{"formula": "rock-salt CaSe", "case": "uniaxially strained by +1% along [111]", "xc": "r²SCAN", "length of lattice vector a [Å]": 5.953, "mass density [g/cm^3]": 3.749, "mean nearest-neighbour distance [Å]": 2.976, "distance from selenium to the closest atom in its first coordination shell [Å]": 2.976, "first-shell Se bond distance (max.) [Å]": 2.976, "average lateral strain [%]": -0.254, "expt.": "unstrained CaSe (Fm-3m): a = 5.927 Å; unstrained CaSe (cubic, Fm-3m): density = 3.8 g/cm³ (298 K)"}
{"formula": "VZn3", "sg": "Pm-3m", "xc": "r²SCAN", "length of lattice vector a [Å]": 3.780, "mass density [g/cm^3]": 7.598, "mean nearest-neighbour distance [Å]": 2.673, "closest interatomic contact involving zinc [Å]": 2.673, "expt.": "a = 3.848 Å (diffraction)"}
{"formula": "anticotunnite Li2O", "case": "uniaxially strained by +1% along [010]", "xc": "r²SCAN", "length of lattice vector a [Å]": 5.050, "unit cell dimension b [Å]": 3.121, "cell parameter along the c axis [Å]": 5.803, "mass density [g/cm^3]": 2.170, "mean nearest-neighbour distance [Å]": 1.938, "distance from oxygen to the closest atom in its first coordination shell [Å]": 1.932, "expt.": "unstrained Li2O (Fm-3m): density = 2.013 g/cm³ (given as specific gravity)"}
{"formula": "Ga3PSb2", "sg": "I-4m2", "case": "at 1 GPa", "xc": "r²SCAN", "length of lattice vector a [Å]": 4.157, "cell parameter along the c axis [Å]": 17.61, "mass density [g/cm^3]": 5.276, "mean nearest-neighbour distance [Å]": 2.518, "distance from phosphorus to the closest atom in its first coordination shell [Å]": 2.435, "first-shell P bond distance (max.) [Å]": 2.435}
{"formula": "LaYAuZn", "sg": "P4mm", "xc": "r²SCAN", "length of lattice vector a [Å]": 3.660, "cell parameter along the c axis [Å]": 7.347, "mass density [g/cm^3]": 8.268, "mean nearest-neighbour distance [Å]": 3.108}
{"formula": "Ge3SeTe2", "sg": "P3m1", "case": "+2.4% equibiaxial strain in (0001)", "xc": "HSE", "length of lattice vector a [Å]": 4.196, "cell parameter along the c axis [Å]": 10.47, "mass density [g/cm^3]": 5.742, "mean nearest-neighbour distance [Å]": 2.791, "distance from selenium to the closest atom in its first coordination shell [Å]": 2.711, "first-shell Se bond distance (max.) [Å]": 3.147}
{"formula": "MgMnC2O6", "sg": "R-3", "xc": "HSE", "length of lattice vector a [Å]": 4.705, "cell parameter along the c axis [Å]": 15.41, "mass density [g/cm^3]": 3.361, "mean nearest-neighbour distance [Å]": 1.455, "distance from manganese to the closest atom in its first coordination shell [Å]": 2.212, "first-shell Mn bond distance (max.) [Å]": 2.212}
{"formula": "BaZn2AlGe", "sg": "Fmm2", "xc": "r²SCAN", "length of lattice vector a [Å]": 6.349, "unit cell dimension b [Å]": 6.351, "cell parameter along the c axis [Å]": 10.91, "mass density [g/cm^3]": 5.553, "mean nearest-neighbour distance [Å]": 2.793, "Ge–neighbour distance averaged over the 5 closest atoms [Å]": 2.660}